[r2SCAN] Au2Mn (Pnma): theoretical band gap = 0.00 eV
[HSE06] Tl2S (R-3m): theoretical band gap = 0.00 eV; vs measured: Tl2S (R-3): band gap = 1.2 eV
[HSE06] Cu2NaO2 (Pnma): theoretical band gap = 2.41 eV; vs measured: optical gap = 2.25 eV (for light polarised along the Cu²⁺ chains, between 7 and 300 K, by spectroscopic ellipsometry, on a single crystal)
[HSE06] TlMg4As3 (P4/mmm): theoretical band gap = 0.80 eV
[HSE06] ThOSe (P4/nmm): theoretical band gap = 1.61 eV; vs measured: band gap = 1.65 eV (single crystal, single-crystal optical absorption)
[r²SCAN+rVV10] TaB (Fm-3m): theoretical band gap = 0.00 eV; vs measured: TaB (Cmcm): band gap = 0 eV (a metal, no gap)
[HSE06] LiCsSO4 (P4/nbm): theoretical band gap = 7.02 eV
[r2SCAN] MgFeO(AsO4) (C2/c): theoretical band gap = 1.36 eV